Q: What does optB88-vdW give for InIrY$_{2}$ (P4/mmm) (remark: doubtful: it includes the strain energy of another functional's geometry)?
A: The heat of formation is -0.8 eV atom⁻¹.

Task: estimate the EAM (force field) result for Mo$_{4}$TaW$_{2}$ (I4mm).
Answer: elastic stiffness coefficient c$_{44}$ 120.2 GPa, VRH Poisson's ratio 0.305, speed of sound (longitudinal, polycrystalline) 5.593 km s⁻¹, polycrystalline shear wave velocity 2.964 km s⁻¹ and Debye temperature (elastic) 391.2 K

Q: What does optPBE-vdW give for the (11$\bar{2}$0) surface plane of BiCa$_{2}$S (R$\bar{3}$m) (4.0 Å thick film) (remark: doubtful)?
A: The near-Fermi-level density of states (DOS, window half-width ≈ 0.2 eV) is 0.135 states/eV per atom.

Q: What does TPSSh give for N$_{4}$Ta$_{3}$V (P$\bar{6}$m2) (remark: doubtful)?
A: The theoretical max. energy gap near E$_{F}$ is 0.215 eV and the theoretical HOMO-LUMO gap is 0.215 eV.

Task: estimate the PET-OMAD-S (machine-learned potential) result for the Sb$_{\mathrm{Ge}}$ defect in Ge$_{2}$Ru$_{2}$Y (I4/mmm) (1/10 substitution).
Answer: substitutional energy 0.7 eV

Q: What does HSE06 hybrid DFT give for Zr substituting for Nb (7-fold site) in Nb3B4 (C2/m) (1 in 15)?
A: The near-Fermi-level density of states (DOS, window half-width ≈ 0.4 eV) is 0.238 states/eV per atom.

Task: estimate the HSE12s result for Pt$_{2}$Ta$_{5}$Ti (P$\bar{4}$m2).
Answer: theoretical energy band gap 0.0 eV

Q: What does TASK give for α-N$_{2}$SZr$_{2}$?
A: The theoretical max. energy gap near E$_{F}$ is 1.292 eV and the theoretical HOMO-LUMO gap is 1.292 eV.
Measurements on N2SZr2 (P63/mmc) find an optical gap of 2.9 eV (film, nanostructure, 99 nm, ellipsometry).

Task: estimate the PBEsol+SOC result for the (11$\bar{2}$0) surface plane of GdPPt (P$\bar{6}$m2) (4.1 Å thick film).
Answer: work function 3.9 eV

Q: What does r2SCAN meta-GGA give for the (1 1 0) surface plane of CoGe$_{2}$Ir (P4/mmm) (4.1 Å thick film) (remark: doubtful)?
A: The work function is 4.8 eV.

Task: estimate the PET-OMat-S (machine-learned potential) result for a Co(Ru) center (14-fold site) in NbRu2RhAl2 (P4mm) (site fraction 1/8).
Answer: substitutional energy 0.5 eV

Task: estimate the DFT-LDA result for TiAl2 (I41/amd).
Answer: theoretical energy band gap 0.0 eV

Q: What does rev-vdW-DF2 give for the Zr$_{\mathrm{Ca}}$ defect in Ca$_{3}$RhSr (R$\bar{3}$m) (1/21 substitution) (remark: doubtful: it includes the strain energy of another functional's geometry)?
A: The substitutional energy is 0.2 eV.

Task: estimate the r2SCAN meta-GGA result for the Vac$_{\mathrm{Al}}$ (q = 0) defect (15-fold site) in Al$_{3}$B$_{2}$Fe$_{5}$ (P4/mbm) (cell size N$_{atoms}$ = 40).
Answer: near-Fermi-level density of states (DOS, window half-width ≈ 0.4 eV) 0.604 states/eV per atom, spin polarization P close to the Fermi level -27.87 % and largest atomic spin magnetic moment 1.978 Bohr magnetons

Q: What does DFT (PBEsol) give for Hf2ZrNi4Ge2Si2 (Imm2)?
A: The heat of formation is -0.9 eV atom⁻¹.

Q: What does r2SCAN meta-GGA give for ClGdO$_{3}$Se (Pnma)?
A: The largest atomic spin magnetic moment is 6.914 Bohr magnetons.

Task: estimate the r2SCAN+SOC result for the (11$\bar{2}$0) surface plane of BaSb$_{2}$Th (R$\bar{3}$m) (4.6 Å thick film) (remark: doubtful: it includes the strain energy of another functional's geometry).
Answer: specific surface energy 0.7 J/m2

Q: What does DFT-LDA give for Pb substituting for Ga in V2GaC (P63/mmc) (1 in 8)?
A: The near-Fermi-level density of states (DOS, window half-width ≈ 0.4 eV) is 0.627 states/eV per atom.

Q: What does r2SCAN+D3(BJ)-ATM give for a neutral Rh-on-Zn antisite (next to 12 Zn) in RhZn7 (Fm-3m) (32-atom cell, Rh-rich)?
A: The formation energy E$_{f}$ is -1.5 eV.

Task: estimate the PBEsol+D3(BJ) result for the Ca$_{\mathrm{Na}}$ defect in AgBaNaSe$_{4}$Sn (I$\bar{4}$) (1/4 substitution) (remark: doubtful: it includes the strain energy of another functional's geometry).
Answer: substitutional energy -0.6 eV

Q: What does HISS give for Ca$_{5}$O$_{6}$V (C2/m) (remark: not the ground state)?
A: The theoretical max. energy gap near E$_{F}$ is 3.794 eV, the theoretical HOMO-LUMO gap is 3.794 eV and the largest atomic spin magnetic moment is 2.505 Bohr magnetons.

Task: estimate the r2SCAN meta-GGA result for LiBa4B3N6 (Im-3m).
Answer: directionally averaged hole effective mass (harmonic mean) 0.889 mₑ

Q: What does r2SCAN meta-GGA give for the Pd$_{\mathrm{Ir}}$ defect (site 2 of 5) in Hf$_{3}$Ir$_{12}$V (P4/mmm) (1/24 substitution)?
A: The substitutional energy is 0.6 eV.

Task: estimate the MS1 result for IrO$_{6}$Sr$_{4}$ (R$\bar{3}$c).
Answer: largest atomic spin magnetic moment 0.616 Bohr magnetons

Q: What does r2SCAN meta-GGA give for ordered ZrRhSb$_{0.75}$As$_{0.25}$ (P$\bar{4}$3m)?
A: The directionally averaged hole effective mass (harmonic mean) is 0.381 mₑ, the polycrystalline shear modulus in the Voigt-Reuss-Hill approximation is 67.72 GPa, the modulus of elasticity (Hill average) is 176.7 GPa, the mixing energy relative to ZrRhSb and ZrRhAs in the F$\bar{4}$3m structure is 16.51 meV atom⁻¹, the VRH Poisson's ratio is 0.304 and the speed of sound (longitudinal, polycrystalline) is 5.390 km s⁻¹.

Q: What does r2SCAN meta-GGA give for the (1 0 0) surface plane of F$_{3}$InTl (I4/mmm) (6.5 Å thick film)?
A: The specific surface energy is 0.4 J/m2.

Q: What does HSEsol give for the (1 0 0) surface plane of FSeZn (C2) (6.8 Å thick film)?
A: The theoretical energy band gap is 2.2 eV.

Q: What does rMS-RPBEl give for B2 MnNi (Pm$\bar{3}$m)?
A: The magnetic moment per atom is 2.4 μB per atom.

Q: What does r2SCAN meta-GGA give for the (1 1 0) surface plane of rhodium dioxide (RhO$_{2}$) (Pa$\bar{3}$) (10.2 Å thick film)?
A: The near-Fermi-level density of states (DOS, window half-width ≈ 0.2 eV) is 0.725 states/eV per atom.

Task: estimate the BLYP result for Bi$_{3}$Mg$_{4}$ (I$\bar{4}$3d).
Answer: near-Fermi-level density of states (DOS, window half-width ≈ 0.4 eV) 0.514 states/eV per atom

Q: What does HSE06 hybrid DFT give for SmNbO4 (C2/c)?
A: The largest atomic spin magnetic moment is 4.886 Bohr magnetons.

Q: What does r2SCAN meta-GGA give for a (001) film of Au$_{2}$Cu$_{2}$PdZn$_{2}$ (slab thickness of about 12 Å, indexed in the ordered cell, Au atoms nearest the surface replaced with Cd) (remark: doubtful)?
A: The near-Fermi-level density of states (DOS, window half-width ≈ 0.2 eV) is 0.366 states/eV per atom.